PBE+U gives Mn₄SiO₇ (P6₃) a unit cell dimension a of 8.134 angstrom and a unit-cell parameter c of 4.936 angstrom.
PBEsol predicts that Li₂GeWO₆ (P4/m) has a formation energy per atom of -2.0 eV/atom.
PET-OMat-S (machine-learned potential) predicts that B2 YMg (Pm3̄m) has a volume of 27 Å^3/atom. As measured, it has a volume of 27.37 Å³/atom (diffraction).
PBEsol gives Pt₃NiAl₄ (R3) (+1% strain applied along the [11̄00] axis) a strain energy per atom of 0.888 meV per atom and a uniaxial stress (tension positive) of 2.081 GPa.
MACE-MPA-0+D3(BJ) (machine-learned potential) predicts that YCrO3 (Pnma) (+1% biaxial strain in the (100) plane) (remark: not the ground state) has a volume of 11 Å^3/atom.
mBJ predicts that ScGe₂TaO₆ (Fm3̄m) has a conduction-band effective mass of 0.36 m_e.
MACE-MPA-0 (machine-learned potential) gives magnesium tin nitride (MgSnN₂) (P3m1) an elastic constant C44 of 50.39 GPa, a Hill-averaged Poisson ratio of 0.301, a longitudinal sound speed in the polycrystalline material of 6.189 km/s, a transverse wave speed c_T in a polycrystalline solid of 3.302 km/s and a θ_D from the mean sound velocity of 450.4 K.
optB88-vdW predicts that hcp metallic silver (biaxially strained by +2.4% in the (101̄0) plane) has a mean density of states in a window of roughly ±0.2 eV centred on E_F of 0.280 states/eV per atom, an average v_F of 13.97 10⁵ m/s and a mean in-plane normal stress in the tension-positive convention of 2.966 GPa.
PET-MAD-S 1.6 (machine-learned potential) predicts that ThCr2Si2-type BaRh₂As₂ (I4/mmm) ([100] axis strained by +2%, remaining dimensions unchanged) has a strain energy per atom of 3.422 meV per atom and a uniaxial stress (tension positive) of 2.573 GPa.
r2SCAN gives MgCd2CuS4 (P3m1) a mean density of states in a window of roughly ±0.2 eV centred on E_F of 0.406 states/eV per atom.
PBE predicts that wurtzite MgTe (P63mc) (-2.4% biaxial strain in the (0001) plane) has a volume of 33 Å^3/atom. Experiment gives unstrained MgTe (P63mc) a volume of 33.00 Å³/atom (diffraction).
PBE predicts that GeHfCSn (R3m) (P = 1 GPa) has a mean density of states in a window of roughly ±0.2 eV centred on E_F of 0.387 states/eV per atom and an average v_F of 7.231 10⁵ m/s.
PBEsol predicts that ZrTiSiGe (Pm) (-0.8% strain applied along the [010] axis) has a maximum distance from Ti to its first-shell neighbors of 2.913 angstrom and an average strain perpendicular to the loading direction of 0.252 %.
PBE predicts that PbSbO3 (Fm-3m) has a volume of 16 Å^3/atom.
PBEsol gives IrRhAl (P3m1) a formation energy per atom of -0.5 eV/atom.
HSE06 predicts that Na₂NiAlF₇ weberite (shear strain of +3.6% between the [100] and [001] directions) has a calculated band gap of 6.3 eV.
PBE gives Tl3Al (P4/mmm) (remark: doubtful) an average v_F of 8.419 10⁵ m/s.
r2SCAN gives CoAgAl2 (P4/mmm) a calculated band gap of 0.0 eV.
HSE06 predicts that MoWS4 (P-6m2) (-0.5% biaxial strain in the (0001) plane) has a calculated band gap of 1.4 eV. When unstrained MoWS4 (alloy, P63/mmc) is measured, the band gap is 1.4 eV (photoluminescence at ambient conditions).
LDA gives TaNb₅P₆ (Cm) a formation energy per atom of -1.1 eV/atom.
rev-vdW-DF2 predicts that ZnSnGe2O4 (Cm) has a calculated band gap of 1.2 eV.
HSE06 gives a 2D slab of ordered MoSe₀.₅Te₁.₅ (uniaxial ΔL/L_0 = +0.5% along the in-plane direction orthogonal to a shortest lattice vector) (remark: doubtful) an ionization potential (IP) of 5.2 eV.
AM05 gives Ag₉InGaBi (P3m1) a mean density of states in a window of roughly ±0.4 eV centred on E_F of 0.315 states/eV per atom.
rigid-ion Morse (force field) predicts that Li₂ScAlO₄ (P3̄m1) has a lowest ω_opt(Γ) (< 0 if imaginary) of -137.5 1/cm.
rVV10 predicts that As2Se3 (C2/m) (on the lattice of As2Te3) has a calculated lowest direct bandgap of 0.297 eV. Measurements on unstrained As2Se3 (phase not stated) find a smallest direct gap of 2.0 eV (single crystal, 300 K, optical absorption).
PBE predicts that B1 zirconium(III) nitride (biaxially strained by +1% in the (001) plane) has a mean density of states in a window of roughly ±0.2 eV centred on E_F of 0.347 states/eV per atom, an average v_F of 9.795 10⁵ m/s, a strain energy per atom of 4.199 meV per atom and a mean in-plane normal stress in the tension-positive convention of 5.605 GPa.
optB88-vdW predicts that Cd₈SSe₃Te₄ (C2/m) has a volume of 26 Å^3/atom.
SevenNet-l3i5 (machine-learned potential) predicts that InVC₂ (P3m1) (P3m1 atomic arrangement with 40% mixed pairs) has a volume of 14 Å^3/atom.
GFN1-xTB (tight binding) gives a 2D slab of ordered W₀.₅Mo₀.₅Se₂ a calculated band gap of 1.6 eV.
PET-OMat-S (machine-learned potential) predicts that Pd2Ni2GeSi3 (Pm) has a formation energy per atom of -0.4 eV/atom.
PBEsol predicts that InGa₂P₂As (Imm2) (+2.4% strain applied along the [100] axis) has a calculated lowest direct bandgap of 0.669 eV.
PBEsol gives SrAl₂PbO₆ (R32) a volume of 11 Å^3/atom.